Crystal; Space group; Case; Functional; Result; expt.
fcc lanthanum metal; -; -; DFT (PBEsol); "lattice parameter a 5.151 Å; volumetric mass density 6.749 g/cm3; mean nearest-neighbour distance 3.643 Å; average distance from La to its 12 nearest neighbors 3.643 Å"; a = 5.3 Å (fcc, 293 K), density 6.17 g/cm³ (β (cubic))
magnesium metagermanate ilmenite; -; external pressure of 4 GPa; DFT (PBEsol); "lattice parameter a 4.932 Å; unit cell dimension c 13.63 Å; volumetric mass density 5.030 g/cm3; mean nearest-neighbour distance 1.890 Å; smallest first-neighbour distance of germanium 1.862 Å; distance from germanium to the furthest atom in its first coordination sphere 1.951 Å"; "MgGeO3 (R-3) at ambient pressure: a = 4.937, c = 13.741 Å (298 K, X-ray powder diffraction); MgGeO3 (ilmenite, R-3) at ambient pressure: density 4.97 g/cm³"
magnesium germanium nitride; #156; under biaxial strain of -0.8% in the (0001) plane; DFT (PBEsol); "lattice parameter a 3.183 Å; unit cell dimension c 5.390 Å; volumetric mass density 4.386 g/cm3; mean nearest-neighbour distance 1.869 Å; smallest first-neighbour distance of magnesium 1.979 Å; distance from magnesium to the furthest atom in its first coordination sphere 2.146 Å"; unstrained MgGeN2 (Pna21): density 4.41 g/cm³ (X-ray density, X-ray powder diffraction)
2H-MoSSe; #186; under biaxial strain of +1% in the (0001) plane; rev-vdW-DF2; "lattice parameter a 3.266 Å; unit cell dimension c 12.59 Å; volumetric mass density 5.911 g/cm3; mean nearest-neighbour distance 2.463 Å; smallest first-neighbour distance of selenium 2.541 Å; distance from selenium to the furthest atom in its first coordination sphere 2.541 Å"; -
zinc-blende boron monophosphide; #216; -; DFT (PBEsol); "lattice parameter a 4.520 Å; volumetric mass density 3.005 g/cm3; mean nearest-neighbour distance 1.957 Å; average distance from B to its 4 nearest neighbors 1.957 Å"; a = 4.538 Å, density 2.97 g/cm³ (sphalerite, theoretical (X-ray) density)
rock-salt strontium monoselenide; #225; external pressure of 4 GPa; DFT (PBEsol); "lattice parameter a 6.051 Å; volumetric mass density 4.994 g/cm3; mean nearest-neighbour distance 3.026 Å; smallest first-neighbour distance of selenium 3.026 Å; distance from selenium to the furthest atom in its first coordination sphere 3.026 Å; volume change -7.205 %"; "SrSe (Fm-3m) at ambient pressure: density 4.54 g/cm³; SrSe (NaCl type, Fm-3m) at ambient pressure: a = 6.24 Å"
zinc-blende AlAs; F-43m; -1% uniaxial strain along [111]; DFT (PBEsol); "lattice parameter a 5.671 Å; volumetric mass density 3.712 g/cm3; mean nearest-neighbour distance 2.448 Å; smallest first-neighbour distance of aluminum 2.448 Å; distance from aluminum to the furthest atom in its first coordination sphere 2.458 Å; mean lateral strain ε_lat 0.218 %"; "unstrained AlAs (F-43m): density 3.79 g/cm³ (298 K); unstrained AlAs (zincblende, F-43m): a = 5.661 Å (298 K)"
NaNCO; R3m; -; DFT (r2SCAN); "lattice parameter a 3.561 Å; unit cell dimension c 15.07 Å; volumetric mass density 1.956 g/cm3; mean nearest-neighbour distance 1.504 Å"; a = 3.576, c = 15.1 Å, density 1.937 g/cm³ (F5_1 type)
OsO2; P42/mnm; at 5 GPa; DFT (PBEsol); "lattice parameter a 4.425 Å; unit cell dimension c 3.173 Å; volumetric mass density 11.88 g/cm3; mean nearest-neighbour distance 1.934 Å; smallest first-neighbour distance of osmium 1.934 Å; distance from osmium to the furthest atom in its first coordination sphere 1.986 Å"; "OsO2 (rutile type, P42/mnm) at ambient pressure: a = 4.519, c = 3.196 Å; OsO2 (tetragonal, P42/mnm) at ambient pressure: density 11.37 g/cm³ (294 K)"
sodium zinc antimonide; #129; under biaxial strain of -1% in the (001) plane; DFT (PBEsol); "lattice parameter a 4.350 Å; unit cell dimension c 7.456 Å; volumetric mass density 4.946 g/cm3; mean nearest-neighbour distance 2.894 Å; smallest first-neighbour distance of zinc 2.737 Å; distance from zinc to the furthest atom in its first coordination sphere 2.737 Å"; unstrained NaZnSb (P4/nmm): a = 4.44, c = 7.49 Å (diffraction)
GeSi3; P3m1; -1% uniaxial strain along [0001]; DFT (r2SCAN); "lattice parameter a 3.871 Å; unit cell dimension c 6.328 Å; volumetric mass density 3.173 g/cm3; mean nearest-neighbour distance 2.361 Å; smallest first-neighbour distance of germanium 2.379 Å; distance from germanium to the furthest atom in its first coordination sphere 2.399 Å"; -
Sc2AlN3; #164; -; DFT (PBEsol); "lattice parameter a 3.078 Å; unit cell dimension c 7.485 Å; volumetric mass density 4.296 g/cm3; mean nearest-neighbour distance 2.155 Å; smallest first-neighbour distance of scandium 2.206 Å; distance from scandium to the furthest atom in its first coordination sphere 2.208 Å"; -